According to GGA-PBEsol, the polar Pca2₁ phase of HfO2 with 6.25 cat.% Gd and compensating vacancies on 1.56% of O sites ((001) epitaxial film, -1% biaxial strain, alloy modeled by one Hf30Gd2O63 SQS) (remark: not checked against measurements) has an a-axis lattice constant of 5.194 Å, a b-axis lattice constant of 4.986 Å and a c-axis lattice constant of 5.109 Å. At the RPBE level, Heusler ScCu2In [Fm-3m] shows a cell parameter a of 6.501 Å. In the lab, it shows a = 6.362 Å (diffraction). At the DFT-LDA level, polar orthorhombic (Pca21) Hf0.5Zr0.5O2 with Te on 3.12% of the cation sites (stress-free, one quasi-random Zr16Hf15TeO64 cell) (remark: not checked against measurements) shows an a-axis lattice constant of 5.209 Å, a b-axis lattice constant of 5.005 Å and a c-axis lattice constant of 5.020 Å. At the DFT-LDA level, scandium-doped wurtzite AlN, 25% of cation sites, column-ordered along the c direction (supercell of Al36Sc12N48, σ_ij = 0 for all components) shows an a-axis lattice constant of 3.201 Å and a c-axis lattice constant of 4.947 Å.